DFT results

At the AM05 level, KInS₂ in Pna2₁ ((100) plane strained biaxially by +2%) shows a computed band gap Eg of 2.04 eV.

At the GGA-PBEsol level, Nb2WReS8 in Pmm2 (on the lattice of Nb2WReSe8) shows a computed band gap Eg of 0.00 eV.

When InTe (tetragonal TlSe-type, I4/mcm) is measured, the band gap is 0.4 eV (77 K, scanning tunnelling spectroscopy). At the r²SCAN level, InTe in Pm-3m shows a computed band gap Eg of 0.00 eV.

At the mBJ level, Ga₂AlSb₃ in Cm shows a computed band gap Eg of 0.92 eV.

At the GGA-PBEsol level, Ti₂P₂O₉ in P2₁/c (-0.8% axial strain in the [010] direction) shows a computed band gap Eg of 3.15 eV.

At the HSE level, C₃H₉Br₂IS in C2/c shows a computed band gap Eg of 3.52 eV.

According to HSE, Cs₄AuI₂Cl in P-1 has a computed band gap Eg of 3.84 eV.

At the rev-vdW-DF2 level, PtAlIn in P4/nmm (+1.5% axial strain in the [100] direction) shows a computed band gap Eg of 0.00 eV.

According to LDA, Heusler FeCo₂Ge ((110) plane strained biaxially by -3%) has a computed band gap Eg of 0.00 eV.

According to rev-vdW-DF2, SOCl2 in P21/c (at 1 GPa) has a computed band gap Eg of 3.31 eV.

At the HISS level, Cs₂FeSe₂ in Ibam shows a computed band gap Eg of 2.34 eV.

At the HSE level, La2Cu2AlGa5 in Amm2 (-2.4% uniaxial strain along [001]) shows a computed band gap Eg of 0.00 eV.